Computed values

formula; symmetry; case; theory; remark; highest Γ-point phonon frequency [cm-1]; observed
Pd₅Sn; #5; -; r2SCAN; without LO-TO splitting; 202; -
HSY; #194; +2% equibiaxial strain in (11-20), other strain components zero; HSE06; without LO-TO splitting; 1185; -
B-vanadia; -; (010) plane strained biaxially by +3%; r2SCAN; without LO-TO splitting; 958; unstrained V2O5 (Pmmn): highest zone-centre phonon = 992 cm⁻¹ (Raman spectroscopy)
Zn2SeTe; P3m1; at 1 GPa; Stillinger-Weber (force field); without LO-TO splitting; 325; -
titanium arsenide; #187; -; PBEsol; without LO-TO splitting; 282; -
AlSbTeZn; #160; -; r2SCAN; without LO-TO splitting; 320; -
Nb2TaMo; Cmm2; -; MACE-MPA-0 (machine-learned potential); without LO-TO splitting; 207; -
Bi₃Cs₃SSe₃Te₂; #8; -; PET-OMat-S (machine-learned potential); without LO-TO splitting; 189; -
F₆InLa; #225; (001) plane strained biaxially by -1%; PBEsol; without LO-TO splitting; 600; -
Ca4CdAs; P4/mmm; -; BEEF-vdW; without LO-TO splitting; 181; -
ordered PtS₁.₅Te₀.₅; #156; -; rVV10; without LO-TO splitting; 304; -
CoGeN₂; #194; -; PET-OMat-S (machine-learned potential); without LO-TO splitting; 670; -